{"compound": "K4ZnSb2", "space_group": "R-3m, rhombohedral", "method": "PBEsol", "remark": "without LO-TO splitting", "highest phonon wavenumber at q = 0 (without LO–TO splitting) [cm^-1]": 280}
{"compound": "AuCu2In", "space_group": "P4/mmm, tetragonal", "system": "in the unit cell of AuAg2In", "method": "vdW-DF", "DOS within ~0.2 eV of E_F [states/eV per atom]": 0.317, "mean carrier speed at the Fermi energy [10⁵ m/s]": 10.88}
{"compound": "GaAl3P2Sb2", "space_group": "P-4m2", "system": "-1% uniaxial strain along [001]", "method": "r2SCAN", "strain-induced change in total energy [meV per atom]": 0.533, "longitudinal stress in uniaxial tension (+) or compression (−) [GPa]": -0.690}
{"compound": "LiAgTa2O6", "space_group": "R3", "method": "HSE06", "computed bandgap energy [eV]": 3.9}
{"compound": "RbLiHfF6", "space_group": "P312", "method": "evGW@r2SCAN", "computed smallest valence-to-conduction band gap at the same k-point [eV]": 12.60}
{"compound": "WP", "space_group": "I41md, tetragonal", "method": "PBEsol", "cell volume per atom [Å³ per atom]": 14, "lab value": "WP (Pnma): volume = 14.39 Å³/atom (diffraction)"}
{"compound": "HfSi2C3", "space_group": "P3m1, trigonal", "method": "r2SCAN", "cell volume per atom [Å³ per atom]": 12}
{"compound": "Cu3SbSe4", "space_group": "P-43m, cubic", "system": "in the unit cell of Cu3AsSe4", "method": "HSE06", "DOS within ~0.2 eV of E_F [states/eV per atom]": 0.126}
{"compound": "MgGaAlSeS2Te", "space_group": "P1, triclinic", "system": "biaxially strained by +0.8% in the (001) plane", "method": "PET-OMat-S+D3(BJ) (machine-learned potential)", "cell volume per atom [Å³ per atom]": 25}
{"compound": "Pt3IrSi2", "space_group": "P-4m2, tetragonal", "method": "r2SCAN", "remark": "without LO-TO splitting", "highest phonon wavenumber at q = 0 (without LO–TO splitting) [cm^-1]": 432}
{"compound": "Ag2GaBSe2S2", "space_group": "C2, monoclinic", "method": "r2SCAN", "directionally averaged hole effective mass (harmonic mean) [m_0]": 0.764, "largest normal-mode wavenumber at the simulation cell's Brillouin-zone center [cm^-1]": 621.7, "enthalpy of mixing ΔH_mix from the I-4 end members Ag2GaBS4 and Ag2GaBSe4 [meV per atom]": 1.795}
{"compound": "V5Ir", "space_group": "Cmmm", "method": "HSE06", "computed bandgap energy [eV]": 0.0}
{"compound": "NbIrRhPt", "space_group": "Pmmm, orthorhombic", "method": "HSE03", "cell volume per atom [Å³ per atom]": 15}
{"compound": "Sr3CaS4", "space_group": "Cmmm", "method": "PBEsol", "formation energy [eV atom⁻¹]": -2.2}
{"compound": "ordered Mg0.5Cd0.5Se0.5S0.5", "space_group": "Pmm2, orthorhombic", "system": "-2.25% (001) biaxial strain, out-of-plane dimension fixed", "method": "r2SCAN", "remark": "without LO-TO splitting", "highest phonon wavenumber at q = 0 (without LO–TO splitting) [cm^-1]": 290}
{"compound": "Ga3AlP4", "space_group": "P-4m2", "system": "+0.75% biaxial strain in the (001) plane", "method": "BEEF-vdW", "computed smallest valence-to-conduction band gap at the same k-point [eV]": 1.710}
{"compound": "Ba2HfS2Se2", "space_group": "I4/mmm, tetragonal", "system": "biaxially strained by +1.2% in the (001) plane", "method": "HSE06", "computed bandgap energy [eV]": 1.4}
{"compound": "ordered ScP0.8As0.2", "space_group": "Immm, orthorhombic", "method": "PBEsol", "DOS within ~0.4 eV of E_F [states/eV per atom]": 0.151, "Voigt–Reuss–Hill shear modulus [GPa]": 64.44, "Hill-averaged Young's modulus [GPa]": 159.6, "largest normal-mode wavenumber at the simulation cell's Brillouin-zone center [cm^-1]": 337.5, "Voigt-Reuss-Hill Poisson ratio ν_VRH": 0.238, "polycrystalline longitudinal sound velocity [km/s]": 7.009}
{"compound": "ordered GaSe0.5S0.5", "space_group": "P1, triclinic", "method": "PET-OMat-S+D3(BJ) (machine-learned potential)", "formation energy [eV atom⁻¹]": -0.6}
{"compound": "InSe", "space_group": "F-43m, cubic", "method": "r2SCAN+D3(BJ)", "DOS within ~0.2 eV of E_F [states/eV per atom]": 0.600, "mean carrier speed at the Fermi energy [10⁵ m/s]": 4.761, "energy relative to the R3m phase [meV per atom]": 348.8}
{"compound": "Zr2CB", "space_group": "Pmma, orthorhombic", "method": "r2SCAN", "cell volume per atom [Å³ per atom]": 14}
{"compound": "NbCoPdSi2", "space_group": "I-4m2, tetragonal", "method": "r2SCAN+rVV10", "remark": "doubtful: it includes the strain energy of another functional's geometry", "formation energy [eV atom⁻¹]": -0.4}
{"compound": "B4PSb3", "space_group": "R3m", "method": "r2SCAN", "formation energy [eV atom⁻¹]": 0.2}
{"compound": "SrLaPd2", "space_group": "P4/mmm, tetragonal", "method": "PBEsol", "remark": "without LO-TO splitting", "highest phonon wavenumber at q = 0 (without LO–TO splitting) [cm^-1]": 150}
{"compound": "CaLaAgCu", "space_group": "F-43m, cubic", "method": "HSE06", "remark": "doubtful: it includes the strain energy of another functional's geometry", "formation energy [eV atom⁻¹]": -0.2}
{"compound": "IrPtAl4", "space_group": "C2/m, monoclinic", "method": "PBEsol", "cell volume per atom [Å³ per atom]": 14}
{"compound": "Sc4PdPt3Zn2", "space_group": "Cm, monoclinic", "method": "r2SCAN", "density [g/cm^3]": 9.247, "mean distance to the closest neighbouring atom [Å]": 2.628, "length of lattice vector a [Å]": 6.978, "b [Å]": 7.670, "length of lattice vector c [Å]": 6.977, "angle β between the conventional lattice vectors a and c [°]": 105.4}
{"compound": "fcc Au", "system": "biaxially strained by -1.5% in the (111) plane", "method": "N12", "cell volume per atom [Å³ per atom]": 17, "lab value": "unstrained Au (Fm-3m): volume = 16.88 Å³/atom (293 K, diffraction)"}
{"compound": "Ti4Co7Ni", "space_group": "P2/m", "system": "at 5 GPa", "method": "EAM (force field)", "cell volume per atom [Å³ per atom]": 13}
{"compound": "Mo3Mn", "space_group": "Cmmm, orthorhombic", "method": "AM05", "cell volume per atom [Å³ per atom]": 14}
{"compound": "Tl2VF6", "space_group": "Fm-3m, cubic", "system": "+1.6% strain applied along the [111] axis", "method": "PBEsol", "computed bandgap energy [eV]": 0.0}
{"compound": "Ba2GaSbO6", "space_group": "Fm-3m, cubic", "method": "MACE-MPA-0+D3(BJ) (machine-learned potential)", "lowest zone-center optical phonon frequency (negative if imaginary) [cm^-1]": 130.7}